crystal & symmetry & case & method & remark & result & expt. \\
\hline
InGaSSe & R3m & +1.6% biaxial strain in the (0001) plane, other dimensions held & PBE+D3 & - & theoretical smallest direct gap 0.386 eV & - \\
Rh & Fm-3m & - & DFT (PBE) & - & elastic stiffness coefficient c44 187.1 GPa; aggregate shear-wave velocity V_S 3.567 km s⁻¹; elastic-constant Debye temperature T_D 488.4 K & C44 = 184 GPa (single crystal), transverse speed of sound = 3.64 km/s, Debye temperature = 500 K (calorimetric, low-temperature heat capacity) \\
PtPdFe2 & Pmmm & - & PET-OMat-S (machine-learned potential) & - & isotropic shear modulus μ (Hill approximation) 83.37 GPa; polycrystalline Young's modulus (Hill) 213.4 GPa; ν (Hill average) 0.280; longitudinal sound velocity v_l (polycrystalline) 4.699 km s⁻¹; aggregate shear-wave velocity V_S 2.599 km s⁻¹; elastic-constant Debye temperature T_D 358.6 K & - \\
ZrSi3C2Ge2 & P3m1 & - & r2SCAN+rVV10 & - & D(E) averaged from about 0.2 eV below to about 0.2 eV above E_F 0.346 states/eV per atom & - \\
SnSi9 & I-4 & - & DFT (PBEsol) & - & m_h* (harmonic average over directions) 0.209 m_0; isotropic shear modulus μ (Hill approximation) 56.02 GPa; polycrystalline Young's modulus (Hill) 138.2 GPa; elastic stiffness coefficient c11 151.4 GPa; elastic stiffness coefficient c12 48.98 GPa & - \\
Mn2AuNiSb2 & P-62m & - & DFT (PBEsol) & - & total magnetic moment per atom 1.33 μB per atom & - \\
WC-type NbN & - & pressure: 12 GPa & DFT (PBE) & - & D(E) averaged from about 0.2 eV below to about 0.2 eV above E_F 0.121 states/eV per atom & - \\
ScB2N3 & C2/m & - & r2SCAN+rVV10 & - & cell volume per atom 10.8 Å3/atom & - \\
KZn2BO3Cl2 & R32 & -0.8% (0001) biaxial strain & PET-OMat-S (machine-learned potential) & - & cell volume per atom 21.5 Å3/atom & - \\
Ta2O5 & Cm & +4.5% shear, axes [100] and [010] & DFT-LDA & - & theoretical smallest direct gap 3.051 eV & unstrained Ta2O5 (Amm2): band gap = 4.0 eV (powder, diffuse reflectance) \\
ScInN2 & R-3m & - & DFT (PBE) & without LO-TO splitting & highest phonon wavenumber at q = 0 (without LO–TO splitting) 559 cm-1 & - \\
Mn3CoNi4 & Cmmm & -1.6% (001) biaxial strain & PET-OMat-S (machine-learned potential) & - & cell volume per atom 11.6 Å3/atom & - \\
Sr2PbZrO6 & Fm-3m & pressure: 5 GPa & HSE06@PBE & - & theoretical band-gap energy 4.68 eV & - \\
W3MoS4Se4 & P3m1 & +2.4% [1-100] uniaxial strain & PBE+D3(BJ) & - & m_h* (harmonic average over directions) 0.768 m_0; energy relative to the unstrained structure 6.548 meV/atom; σ (uniaxial, tension positive) 4.730 GPa & - \\
HfTiO4 & P-4m2 & - & GW (G0W0@PBE) & - & theoretical band-gap energy 3.89 eV & HfTiO4 (orthorhombic, Pbcn): optical gap = 3.42 eV (film, annealed, indirect allowed transition, XPS Hf:Ti 0.38:0.62, optical absorption) \\
HfSnO4 & I41md & - & DFT (r2SCAN) & - & lowest ω_opt(Γ) (< 0 if imaginary) 74.76 cm-1 & - \\
MnFePt2 & I-4m2 & -0.5% [001] uniaxial strain & DFT (PBE) & - & length of lattice vector a 3.782 Å; cell parameter along the c axis 7.976 Å; theoretical density 14.58 g/cm³; mean nearest-neighbor separation 2.674 Å; distance from manganese to the closest atom in its first coordination shell 2.674 Å; distance from Mn to its farthest first-shell neighbor 2.748 Å & - \\
Sn2ZnO3 & Cmm2 & pressure: 6 GPa & PBE+D3(BJ) & - & theoretical band-gap energy 0.00 eV & - \\
Sr2RuNbO6 & P4/mmm & +2% uniaxial strain along [110] & DFT (r2SCAN) & - & D(E) averaged from about 0.2 eV below to about 0.2 eV above E_F 0.198 states/eV per atom; electron spin polarization in an energy window around E_F -76.66 %; maximum spin magnetic moment on a single atom 0.934 μB & - \\
CaFCl & P6_3/mmc & +0.75% [1-100] uniaxial strain & DFT (PBE) & - & m_h* (harmonic average over directions) 1.401 m_0; energy relative to the unstrained structure 0.125 meV/atom; σ (uniaxial, tension positive) 0.283 GPa & - \\
CaFe3Al9 & R32 & - & DFT (PBE) & - & total magnetic moment per atom 0.00 μB per atom & - \\
InSc3N4 & Pmm2 & +2% (001) biaxial strain & DFT (PBE) & - & cell volume per atom 14.2 Å3/atom & - \\
ScGaN2 & P4/mmm & - & DFT-LDA & without LO-TO splitting & highest phonon wavenumber at q = 0 (without LO–TO splitting) 570 cm-1 & - \\
TiMoAgCu2 & I4mm & - & MACE-MPA-0 (machine-learned potential) & - & cell volume per atom 14.9 Å3/atom & - \\
L12 TaCo3 & - & - & DFT (PBEsol) & - & cell volume per atom 11.5 Å3/atom & volume = 12.36 Å³/atom (diffraction) \\
Zr4SiC & Imma & biaxially strained by +1.6% in the (001) plane, cell otherwise fixed & DFT (PBEsol) & - & D(E) averaged from about 0.4 eV below to about 0.4 eV above E_F 0.659 states/eV per atom; energy relative to the unstrained structure 5.762 meV/atom; mean in-plane stress (negative in compression) 3.009 GPa & - \\
SnGeO2S2 & Cmmm & pressure: 4 GPa & DFT (PBE) & - & distance from Ge to its farthest first-shell neighbor 1.992 Å; relative volume change -3.752 % & - \\
3C-SiC & - & -1% (001) biaxial strain & non-SCC DFTB (tight binding) & without LO-TO splitting & highest phonon wavenumber at q = 0 (without LO–TO splitting) 804 cm-1 & unstrained SiC (3C (zinc blende), F-43m): highest zone-centre phonon = 797.5 cm⁻¹ (292 K, FTIR reflectance) \\
beta-InSe & P63/mmc & - & HSE06@PBE & - & theoretical band-gap energy 0.98 eV & band gap = 1.34 eV (as the energy of the lowest free exciton, at 17 K, by optical absorption, on a single crystal) \\
MgCoO2 & P3m1 & - & rigid-ion Morse (force field) & not the ground state & elastic stiffness coefficient c44 39.98 GPa & - \\
zinc-blende CdSe & - & - & DFT (PBEsol) & without LO-TO splitting & highest phonon wavenumber at q = 0 (without LO–TO splitting) 167 cm-1 & zone-centre TO phonon = 169 cm⁻¹ (zincblende, 300 K) \\
Na3CuO3 & P42/mnm & - & DFT-LDA & doubtful & conduction-band effective mass 2.23 m_0 & - \\